Within r²SCAN, Ag2CdGeS4 (I-4) (under biaxial strain of +2.25% in the (001) plane) (remark: without LO-TO splitting) is found to have a top optical phonon of 366 cm⁻¹.
CoPt2NiAl4 (Cmmm) was studied in PET-OMat-S (machine-learned potential), where its shear modulus (Hill average) equals 45.61 GPa, its Young's modulus (Hill average) equals 125.8 GPa, its Poisson's ratio (Hill average) equals 0.379, its longitudinal speed of sound in a polycrystal equals 4.926 km/s, its transverse speed of sound in a polycrystal equals 2.178 km/s and its elastic Debye temperature equals 309.0 K.
Within r²SCAN, In6PAs5 (P3m1) (remark: doubtful: the gap is so narrow that the bands may be inverted) is found to have a mean electron mass of 0.02 electron masses.
Within GGA-PBEsol, GaAl3Sb3As (Pmm2) (remark: without LO-TO splitting) is found to have a top optical phonon of 341 cm⁻¹.
Within GGA-PBEsol, Ti5W (Cmmm) is found to have a lattice constant a of 4.525 Å, a lattice constant b of 13.87 Å, a lattice constant c of 3.137 Å, a density of 7.138 g/cm³ and a mean distance to the nearest neighbour of 2.679 Å.
Within AM05, Cu2Sb-type manganese aluminum germanide (P4/nmm) (-1% strain applied along the [001] axis) is found to have a net moment of 0.70 μB per atom. Experiment gives unstrained MnAlGe (Cu2Sb type, P4/nmm) a saturation moment per atom of 0.567 μB (spontaneous moment).
Within GGA-PBEsol, strontium disilicide (Pnma) is found to have a volume of 24.5 Å³ per atom. Experimentally, SrSi2 (P4132) has a volume of 23.26 Å³/atom (diffraction).
Mg3HgO4 (R-3m) was studied in LDA, where its volume equals 10.2 Å³ per atom.
Within LAK, Tl2Ga2S3Te (P3m1) (remark: doubtful: it includes the strain energy of another functional's geometry) is found to have an energy of formation of -0.34 eV per atom.
NbRuPtPd (Pmmm) was studied in LDA, where its density of states within about 0.2 eV of the Fermi level equals 0.700 states/eV per atom and its mean Fermi velocity equals 3.489 10⁵ m/s.
Cu2SnTe3 (Imm2) was studied in GGA-PBEsol, where its volume equals 28.0 Å³ per atom.
Within PBEsol+DMFT, FeRhCoSi (F-43m) (-2% strain applied along the [001] axis) is found to have a largest lasting moment of a d shell in the paramagnet of 2.678 μB and a largest instantaneous moment of a d shell of 2.843 μB.
Within HSE, Ta2Mn3Be (R-3m) is found to have a volume of 12.3 Å³ per atom.
Zn5S4Te (Imm2) was studied in TASK, where its mean electron mass equals 0.23 electron masses.
KLi2P (R3m) was studied in B3LYP, where its theoretical smallest direct gap equals 1.538 eV.
ZrInGa2 (I-4m2) was studied in r²SCAN, where its energy of formation equals -0.45 eV per atom.
Within GGA-PBEsol, InCdBiBr5Cl (P1) is found to have a mean electron mass of 0.91 electron masses.
TaWNi (Ima2) was studied in MS-PBEl, where its energy of formation equals -0.10 eV per atom.
InGeAlTe3 (P3m1) was studied in vdW-DF3-opt1, where its volume equals 27.4 Å³ per atom.
NaCl-type cadmium sulfide (under biaxial strain of +1% in the (001) plane) was studied in HSE, where its theoretical band gap equals 0.86 eV. As measured, unstrained CdS (hexagonal, P63mc) has a band gap of 2.42 eV.
V2CrS6 (P-31m) was studied in r²SCAN, where its net moment equals 0.45 μB per atom.
SrMg2F6 (P-31m) was studied in r²SCAN, where its volume equals 13.6 Å³ per atom.
TeS2 (P-3m1) (+3% biaxial strain in the (0001) plane) was studied in PET-OMat-S+D3(BJ) (machine-learned potential), where its volume equals 24.6 Å³ per atom.
MgZnO2 (P-6m2) (under biaxial strain of +1% in the (10-10) plane) was studied in r²SCAN, where its volume equals 11.2 Å³ per atom.